DFT results

B1 rubidium fluoride
functional: DFT (PBEsol)
volume per atom: 22.1 Å3/atom
measured: volume = 22.43 Å³/atom (diffraction)

GeSiC2 (P-4m2), +1% uniaxial strain along [001], other dimensions held
functional: revPBE+D3(BJ)
CBM effective mass: 0.30 m_0

alpha-MgH2 (P42/mnm)
functional: PBE0
calculated energy gap: 5.51 eV

GaBP2 (P-4m2)
functional: mBJ
CBM effective mass: 0.28 m_0

fluorite cadmium difluoride, -3% uniaxial strain along [001]
functional: HSE06@PBE
calculated energy gap: 5.14 eV
measured: unstrained CdF2 (cubic fluorite, Fm-3m): band gap = 8.0 eV

titanium diantimonide (I4/mcm), +1.5% biaxial strain in the (001) plane, other dimensions held
functional: DFT (PBEsol)
remark: doubtful
electronic DOS in a window of about ±0.2 eV centered on the Fermi energy: 0.292 states/eV per atom

rock-salt NaCl (Fm-3m)
functional: DFT (PBE)
compression modulus: 24 GPa
measured: bulk modulus = 24.3 GPa

AuCuAl (F-43m)
functional: DFT-LDA
compression modulus: 131 GPa

marcasite-type iron diphosphide
functional: PBE0
calculated minimum direct energy gap: 2.446 eV

Ga2AlN3 (I-4m2), on the lattice of In2AlN3
functional: DFT (PBEsol)
CBM effective mass: 0.11 m_0

TaP (P-6m2)
functional: DFT (PBE)
electronic DOS in a window of about ±0.2 eV centered on the Fermi energy: 0.145 states/eV per atom

Hf2Ge (I4/mcm)
functional: DFT (PBEsol)
electronic DOS in a window of about ±0.2 eV centered on the Fermi energy: 0.391 states/eV per atom
isotropically averaged Drude plasma energy: 3.814 eV
basal-plane Drude plasma energy ħω_p: 2.919 eV
intraband plasma energy for polarisation parallel to the c axis: 5.158 eV
product of resistivity and electron mean free path, averaged over directions: 17.66 10⁻¹⁶ Ω m²
ρλ perpendicular to the c-axis: 27.34 10⁻¹⁶ Ω m²

NbWC (P4/nmm)
functional: r2SCAN meta-GGA
ρ_0 × λ (∥ c): 7.589 10⁻¹⁶ Ω m²

rock-salt PbTe (Fm-3m)
functional: DFT-LDA
volume per atom: 32.0 Å3/atom
measured: volume = 33.60 Å³/atom (diffraction)

carborundum (P3m1), -0.75% biaxial strain in the (0001) plane
functional: DFT (PBEsol)
shear sound speed (polycrystalline): 7.332 km s⁻¹
θ_D from the mean sound velocity: 1096 K
measured: unstrained SiC (3C, F-43m): Debye temperature = 1200 K (quoted as acoustic-phonon Debye temperature, approximate); unstrained SiC (phase not stated): transverse speed of sound = 7.27 km/s

ZrTiN2 (R3m)
functional: DFT (PBE)
volume per atom: 13.7 Å3/atom

TiNiSi (F-43m)
functional: DFT (PBEsol)
elastic stiffness constant C44: 108.7 GPa
Poisson's ratio ν_H in the Hill approximation: 0.255
aggregate compressional wave velocity V_P: 7.553 km s⁻¹
shear sound speed (polycrystalline): 4.335 km s⁻¹
θ_D from the mean sound velocity: 594.9 K

MoTiC2 (R-3m), on the lattice of MoVC2
functional: DFT-LDA
calculated energy gap: 0.00 eV

NbCu (P6_3/mmc)
functional: r2SCAN meta-GGA
volume per atom: 16.3 Å3/atom

TiTaNb2N4 (P4mm)
functional: PET-OMat-S (machine-learned potential)
Hill shear modulus: 117.2 GPa
Hill Young's modulus E_H: 309.8 GPa
elastic stiffness constant C11: 473.2 GPa
elastic stiffness constant C12: 284.4 GPa
elastic stiffness constant C13: 161.3 GPa
elastic stiffness constant C33: 456.5 GPa

body-centered tetragonal indium metal, +1% uniaxial strain along [100]
functional: AM05
electronic DOS in a window of about ±0.2 eV centered on the Fermi energy: 0.441 states/eV per atom
avg. Fermi velocity v_F: 15.29 10⁵ m/s
isotropically averaged Drude plasma energy: 10.83 eV
product of resistivity and electron mean free path, averaged over directions: 6.910 10⁻¹⁶ Ω m²
stress along the uniaxial loading direction (positive for tension): -0.161 GPa
measured: unstrained In (I4/mmm): plasma energy = 10.9 eV (unrestricted Drude plus two-Lorentz fit)

HfTaC2 (P4/nmm), 2 + 2 superlattice
functional: DFT (PBEsol)
phonon-limited basal-plane resistivity at room temperature: 23.71 uOhm cm
phonon-limited resistivity along the c axis at room temperature: 23.70 uOhm cm
electron-phonon interaction constant lambda: 0.584
300 K electron mean free path: 5.796 nm

rock-salt lithium fluoride, +1% uniaxial strain along [001]
functional: DFT (PBEsol)
remark: doubtful
CBM effective mass: 0.88 m_0

ScNi2Ga (Fm-3m)
functional: PET-OMAD-S (machine-learned potential)
remark: without LO-TO splitting
top zone-centre optical mode: 274 1/cm